Calculated properties

Task: estimate the r2SCAN+D3(BJ) result for Ga2GeSe5 in Cmcm (remark: doubtful: it includes the strain energy of another functional's geometry).
Answer: formation enthalpy -0.3 eV per atom

Q: What does HSE06 give for cubic WCrPb₂O₆ in Fm-3m (under uniaxial strain of +1.6% in the [110] direction)?
A: The net spin moment is 0.2 μB per atom.

Q: What does mBJ give for rhombohedral MoRaF₆ in R-3m (+2% biaxial strain parallel to (11-20))?
A: The maximum local spin moment is 1.715 Bohr magnetons.

Task: estimate the vdW-DF3-opt2 result for tetragonal ZnCdAu₂ in P4/mmm (initial space group P4/mmm) (remark: doubtful: it includes the strain energy of another functional's geometry).
Answer: formation enthalpy -0.2 eV per atom

Task: estimate the MACE-MPA-0 (machine-learned potential) result for MgLaPtIn3 in Pmma.
Answer: formation enthalpy -0.6 eV per atom

Task: estimate the r2SCAN result for MoRu12 in Im-3.
Answer: mass per unit volume 11.76 g/cm3, average nearest-neighbor distance 2.592 Å, lattice parameter a 7.177 Å and average Ru-site bond length (11 nearest neighbors) 2.691 Å

Q: What does r2SCAN give for orthorhombic Cu₃FeSc₄ in Pmmm?
A: The theoretical energy band gap is 0.0 eV.

Task: estimate the r2SCAN result for orthorhombic CuAsSe in Pbcn.
Answer: V/N 21 Å³ per atom
Measurements on it find a volume of 21.29 Å³/atom (diffraction).

Q: What does Stillinger-Weber (force field) give for hexagonal ZnTe in P6₄22 (-2.4% biaxial strain parallel to (11-20)) (remark: doubtful: it relaxed to a cell whose proportions differ from the given one's by over 8%)?
A: The V/N is 27 Å³ per atom.
When unstrained ZnTe (F-43m) is measured, the volume is 28.22 Å³/atom (diffraction).

Q: What does HSE06 give for Rb2CuRhF6 in Fm-3m?
A: The theoretical minimum vertical band gap is 2.433 eV.

Q: What does PBEsol give for monoclinic CaSeO₃ in P2₁/c (-0.75% biaxial strain parallel to (010))?
A: The electron effective mass is 1.21 m0.

Q: What does r2SCAN give for HfZrSiO6 in P3m1?
A: The formation enthalpy is -3.1 eV per atom.

Q: What does PBEsol+DMFT give for trigonal Zr₂WNbS₈ in P3m1?
A: The highest long-lived on-site d-electron moment in the paramagnetic (PM) phase is 0.273 Bohr magnetons, the largest instantaneous d-shell moment m_inst is 1.696 Bohr magnetons and the QP mass enhancement is 1.184.

Task: estimate the PBEsol result for cubic perovskite BaNbO3 in Pm-3m (at 6 GPa).
Answer: DOS within ~0.2 eV of E_F 0.235 states/eV per atom

Q: What does r2SCAN give for A15 V3Ge in Pm-3n (+1.5% uniaxial strain along [110])?
A: The DOS within ~0.2 eV of E_F is 1.373 states/eV per atom, the elastic strain energy is 0.875 meV atom⁻¹ and the tension-positive uniaxial stress is 2.184 GPa.

Task: estimate the HSE06 result for WC-type WN.
Answer: V/N 10 Å³ per atom
Measurements on it find a volume of 10.23 Å³/atom (diffraction).

Task: estimate the r2SCAN result for trigonal SnAuSb in P3m1.
Answer: V/N 25 Å³ per atom

Q: What does GFN1-xTB (tight binding) give for trigonal SiGeC₂ in P3m1 (at 8 gigapascals)?
A: The electron effective mass is 0.78 m0.

Q: What does PBEsol give for orthorhombic ZrLi₂Rb₂S₄ in C222?
A: The V/N is 26 Å³ per atom.

Q: What does HSE06+D3(BJ) give for C4HClN2S2 in P21/c?
A: The theoretical energy band gap is 2.5 eV.

Q: What does DD-r2SCANH give for triclinic C₄H₆O₂S₂ in P-1 (at 1.5 gigapascals)?
A: The theoretical energy band gap is 5.2 eV.

Task: estimate the r2SCAN result for monoclinic Ni₄W₃NbGe₄ in Pm (-0.75% biaxial strain parallel to (001)).
Answer: V/N 13 Å³ per atom

Task: estimate the PET-OMat-S (machine-learned potential) result for cubic MnAgF₃ in Pm-3m.
Answer: polycrystalline shear modulus in the Voigt-Reuss-Hill approximation 18.19 GPa, VRH Young's modulus 50.30 GPa, elastic constant C11 119.7 GPa, elastic constant C12 47.22 GPa, elastic constant C44 11.03 GPa and Poisson's ratio from the Hill-averaged bulk and shear moduli 0.383

Task: estimate the PET-OMat-S (machine-learned potential) result for monoclinic Tl₄Sb₃PS₄ in Cm.
Answer: V/N 30 Å³ per atom

Q: What does HSE06 give for orthorhombic VScO₃ in Pnma (+1% axial strain along [010] at fixed cross-section)?
A: The maximum local spin moment is 1.619 Bohr magnetons.

Task: estimate the PBEsol result for tetragonal Al₄Co₃ in I4/mmm.
Answer: transverse acoustic velocity v_T in polycrystalline form 3.589 km/s and θ_D from the mean sound velocity 516.4 K

Q: What does r2SCAN give for Rb2MnFeC6N6 in Fm-3m (+1% uniaxial strain along [111])?
A: The net spin moment is 0.1 μB per atom.

Q: What does r2SCAN give for trigonal InBN₂ in P-3m1 (remark: doubtful: it relaxed to a cell whose proportions differ from the given one's by over 8%)?
A: The softest optical mode frequency at q = 0 (negative if unstable) is -465.3 1/cm.

Task: estimate the r2SCAN result for hexagonal InZr₂N in P6₃/mmc (sheared by +6.75% between the [0001] and [1-100] axes).
Answer: average nearest-neighbor distance 2.441 Å, shortest N–neighbor distance in the first coordination shell 2.238 Å and d_max from N to its first coordination shell 2.308 Å

Q: What does PBEsol give for trigonal In₉AgNi₅ in P31m?
A: The formation enthalpy is -0.2 eV per atom.

Q: What does optB86b-vdW give for triclinic C₄H₁₆B₅NO₁₁ in P1 (+1.5% biaxial strain parallel to (001))?
A: The theoretical energy band gap is 5.4 eV.

Task: estimate the revTPSS result for HfZrN2 in P-6m2 (started as P3m1) (remark: doubtful: it includes the strain energy of another functional's geometry).
Answer: formation enthalpy -1.8 eV per atom